DFT results

monoclinic Sr2InNbN4 (No. 12) by PET-MAD-S 1.6+D3(BJ) (machine-learned potential) => K0 155 GPa
tetragonal TiMoRu2 (No. 123) by MACE-MPA-0 (machine-learned potential) => K0 261 GPa
tetragonal titanium(IV) oxide (No. 136), on the lattice of SnO2 by PBEsol => K0 88 GPa; vs experiment: unstrained TiO2 (rutile, P42/mnm): bulk modulus = 211.5 GPa (adiabatic)
rhombohedral ordered Ga0.8Al0.2N (No. 160) by SevenNet-0+D3(BJ) (machine-learned potential) => K0 193 GPa
CdHgZnS3 (P3m1) by Stillinger-Weber (force field) => K0 77 GPa
trigonal lithium gallium disulfide (No. 156) by PBEsol => K0 43 GPa
tetragonal Ca2TiSnO6 (No. 123) by rigid-ion Morse (force field) => K0 167 GPa
L12 scandium trialuminide (No. 221) by r2SCAN+SOC => K0 94 GPa; vs experiment: bulk modulus = 99 GPa (L1_2, 298 K)
trigonal Al2NP (No. 156) by PBE => K0 106 GPa
tetragonal CdSnO2 (No. 107) by PBEsol => K0 85 GPa
monoclinic Sc2InGaS6 (No. 8) by LDA => K0 57 GPa
Ta3Nb3Ga2 (Pmm2) by MACE-MPA-0 (machine-learned potential) => K0 125 GPa
trigonal Ga2BP2Sb (No. 156) by PBE => K0 70 GPa
orthorhombic Fe2PtNi (No. 47) by PET-OMat-S (machine-learned potential) => K0 177 GPa
InGaAl2Sb4 (P-4m2) by PBE => K0 45 GPa
orthorhombic YbScSi2 (No. 38) by MACE-MPA-0 (machine-learned potential) => K0 73 GPa
B2 ScCd, at 1 GPa by r2SCAN => K0 78 GPa
tetragonal ordered Ba0.5Sr0.5H2 (No. 123) by PET-MAD-S 1.6 (machine-learned potential) => K0 31 GPa
cubic MnCoAlSi (No. 216) by PBE => K0 207 GPa
GeSi2C2Sn (P3m1) by PBEsol => K0 117 GPa
cubic boron monoarsenide (No. 216) by GFN1-xTB (tight binding) => K0 158 GPa; vs experiment: bulk modulus = 148 GPa (zinc blende)
monoclinic ordered Ta0.25Nb0.75P (No. 5) by PET-OMAD-S (machine-learned potential) => K0 183 GPa
ZrSiGe2 (Amm2) by PBE => K0 82 GPa
CdSiS2 (P-6m2) by LDA => K0 65 GPa